Computed values

When an atomically thin sheet of ordered WS1.5Se0.5 (uniaxially strained by +1.5% along a shortest lattice vector) is calculated with HSE06@PBE, the calculated smallest direct gap is 2.411 eV.
When tungsten oxide (WO3) in Pm-3m, cubic ((001) biaxial strain, ε = -1%) is calculated with HSE06@PBE, the calculated smallest direct gap is 3.255 eV. Experiment gives unstrained WO3 (P21/c) a smallest direct gap of 3.5 eV (direct optical gap, photoelectrochemical).
When KCaBr2I in Pmma, orthorhombic is calculated with HSE06@PBE, the calculated smallest direct gap is 4.226 eV.
We ran PBEsol0 on tetragonal PbTiO3 in P4mm, tetragonal ([110] axis strained uniaxially by +3%) and found that its calculated smallest direct gap is 4.540 eV.
We ran RPBE on a sheet of InI and found that its calculated smallest direct gap is 2.316 eV.
We ran HSEsol on ScPbPBr2 in P-6m2 (at 4.5 GPa) and found that its calculated smallest direct gap is 1.260 eV.
We ran vdW-DF-cx on hafnium zirconium tin sulfide (HfZrSn2S8) in Pm, monoclinic ((001) biaxial strain, ε = -2%) and found that its calculated smallest direct gap is 1.106 eV.
We ran GW (G0W0 from PBEsol) on scandium indium nitride (Sc2InN3) in P-3m1, trigonal and found that its calculated smallest direct gap is 3.144 eV.
When ordered Al0.5Ga0.5N in P3m1, trigonal ((11-20) biaxial strain, ε = -1%) is calculated with HSE06@PBE, the calculated smallest direct gap is 4.324 eV.
When ordered Si0.5Ge0.5O2 in I41md, tetragonal is calculated with GGA-PBE, the calculated smallest direct gap is 3.085 eV.
When an atomically thin sheet of ordered Sn0.5Ge0.5Se (+4% in-plane biaxial strain) is calculated with HSE, the calculated smallest direct gap is 1.703 eV.
When ZrO2 in P42/nmc (+3% uniaxial strain along [110]) is calculated with r²SCAN, the calculated smallest direct gap is 4.496 eV. In the lab, ZrO2 (tetragonal, P42/nmc) shows a smallest direct gap of 5.87 eV (film, nanostructure, 5 nm layers in Al2O3 nanolaminate, Al2O3 absorption subtracted, optical transmission and reflection).
We ran HSE06@PBE on Si3N4 in I-43d (on the lattice of Ge3N4) and found that its calculated smallest direct gap is 3.999 eV. When unstrained Si3N4 (cubic spinel, Fd-3m) is measured, the band gap is 4.8 eV (powder, soft X-ray absorption and emission spectroscopy).
We ran PBE+D3(BJ) on a sheet of SbI3 and found that its calculated smallest direct gap is 2.321 eV.
When CsSb2Se4 in P-1, triclinic ((001) biaxial strain, ε = +2%) is calculated with HSEsol, the calculated smallest direct gap is 1.868 eV.
When Al5BN6 in P3m1, trigonal is calculated with HSE, the calculated smallest direct gap is 5.537 eV.
We ran PBE0@PBE on ordered In0.5Ga0.5N in P3m1, trigonal (under an applied pressure of 9 GPa) and found that its calculated smallest direct gap is 2.236 eV. As measured, In0.5Ga0.5N (alloy, wurtzite, P63mc) has a band gap of 1.75 eV (film, 295 K, optical absorption).
When gallium aluminum arsenide (Ga2Al5As7) in C2, monoclinic ((100) biaxial strain, ε = -1.5%) is calculated with GGA-PBE, the calculated smallest direct gap is 1.593 eV.
When scandium tantalum chloride (ScTaCl8) in P2, monoclinic ([010], [100] shear strain component = +2.25%) is calculated with r2SCANh, the calculated smallest direct gap is 3.119 eV.
We ran HSE06@PBE on SnGeSiS6 in Cc, monoclinic and found that its calculated smallest direct gap is 2.957 eV.
We ran HSE on hafnium titanium oxide (Hf2TiO6) in Immm, orthorhombic and found that its calculated smallest direct gap is 3.247 eV.
We ran GGA-PBEsol on aluminum cadmium indium oxide (AlCdInO4) in R3m, rhombohedral (under an applied pressure of 7.5 GPa) and found that its calculated smallest direct gap is 1.216 eV.
We ran HSE06@PBE on an atomically thin sheet of molybdenum selenide (MoSe2) and found that its calculated smallest direct gap is 2.128 eV.
We ran GW (G0W0 from PBE) on ordered InP0.5As0.5 in P-4m2, tetragonal and found that its calculated smallest direct gap is 0.627 eV.
When SiO2 in Cmcm, orthorhombic (+1% (100) biaxial strain, out-of-plane dimension fixed) is calculated with r²SCAN, the calculated smallest direct gap is 6.151 eV. As measured, unstrained SiO2 (P42/mnm) has an optical gap of 8.75 eV (single crystal, 290 K, optical absorption threshold).
When indium yttrium aluminum nitride (InY2AlN4) in P-4m2, tetragonal is calculated with GW (G0W0 from PBE), the calculated smallest direct gap is 1.493 eV.
We ran HSE06@PBE on magnesium cadmium calcium selenide (Mg2CdCaSe4) in Cm, monoclinic (+3% (001) biaxial strain, out-of-plane dimension fixed) and found that its calculated smallest direct gap is 2.551 eV.
When barium strontium titanium oxide (BaSrTi2O6) in Pm, monoclinic (under an applied pressure of 1.5 GPa) is calculated with rSCAN, the calculated smallest direct gap is 2.710 eV. As measured, BaSrTi2O6 (alloy, Pm-3m) has a smallest direct gap of 3.96 eV (film, optical transmittance).
We ran HSE06@PBE on indium gallium aluminum phosphide (In2GaAl2P5) in Cm, monoclinic ((010) biaxial strain, ε = -2%) and found that its calculated smallest direct gap is 2.378 eV.
When Ga3PAs2 in Imm2, orthorhombic (-2.25% [001] uniaxial strain, lateral dimensions fixed) is calculated with HSE06@PBE, the calculated smallest direct gap is 1.474 eV.
We ran MS2 on cesium platinum silicide (Cs2PtSi2) in P-3m1, trigonal and found that its calculated smallest direct gap is 0.482 eV.
When ordered W0.25Mo0.75Te2 in P-6m2, hexagonal ((0001) biaxial strain, ε = +2.4%) is calculated with HSE06@PBE (remark: doubtful: the k-points may have missed a band edge, or a crossing of bands), the calculated smallest direct gap is 1.274 eV.